Calculated properties

MACE-MPA-0+D3(BJ) (machine-learned potential) gives ordered Ba0.5Sr0.5Hf0.5Zr0.5O3 (P2/m, #10) a mean atomic volume of 14.5 A^3/atom.
LAK gives rock-salt NiO (lattice fixed to that of MnO) a maximum local spin moment of 1.723 μ_B. Measurements on unstrained NiO (rock salt, Fm-3m) find an ordered moment of 2 μB (for Ni).
revPBE gives AlPtLa2Si2 (Imm2, #44) a mean atomic volume of 23.0 A^3/atom.
PBE gives zinc-blende Sn0.5Ge0.5 an a of 6.214 angstrom, a D_calc of 5.296 g/cm³ and a mean distance to the closest neighbouring atom of 2.691 angstrom.
PBEsol gives AuCu3-type Sn3La a ν (Hill average) of 0.280, a longitudinal sound velocity v_l (polycrystalline) of 3.733 km/s, an aggregate shear-wave velocity V_S of 2.064 km/s and a Θ_D (elastic) of 229.9 K. As measured, it has a Debye temperature of 205 K (calorimetric, experimental value quoted from Bucher et al.).
PBEsol gives Zn6SSe5 (P3m1) a wavenumber of the lowest-lying optical phonon at the Brillouin zone centre (negative if imaginary) of 32.74 cm-1.
PBEsol gives HfZrCuAl (F-43m) a mean atomic volume of 17.7 A^3/atom.
PBEsol predicts that ordered Si0.5Ge0.5 (Cc, #9) ((010) biaxial strain, ε = -3%) has an a of 7.627 angstrom, a cell length b of 16.01 angstrom, a c-axis lattice parameter of 6.601 angstrom, a D_calc of 4.066 g/cm³, a mean distance to the closest neighbouring atom of 2.346 angstrom and a minimum first-shell distance around Ge of 2.354 angstrom.